Calculated properties

Crystal; Symmetry; Method; Remark; Formation enthalpy [eV atom⁻¹]; measured
SrMgTl2; Fm-3m; HSE; -; -0.30; -
HfPt2S3Se3; P3m1; HSE06+D3(BJ); -; -0.84; -
W3Ni2; C2/m; HSE; -; 0.15; -
ordered Cs2CdSn0.5Si0.5; #38; DFT-LDA; doubtful: it includes the strain energy of another functional's geometry; -0.12; -
lithium metathiogermanate; #44; HSE; -; -0.98; -
wakefieldite (yttrium vanadate); -; GAM; -; -2.66; -
ordered TaGe0.75Sn0.25; #160; HSE; -; 0.21; -
ordered Ba2CuAs0.5P0.5; #10; r²SCAN; -; -0.61; -
ordered In0.75Ga0.25N; #215; DFT-LDA; doubtful: it includes the strain energy of another functional's geometry; -0.27; -
ordered Sc2Se1.5S0.5Te; #5; r²SCAN; -; -1.82; -
ZrPd3; Pm-3m; RPA@r²SCAN; -; -0.84; ZrPd3 (P63/mmc): formation enthalpy = -338 kJ/mol
CsK2P; Fm-3m; BEEF-vdW; -; -0.17; -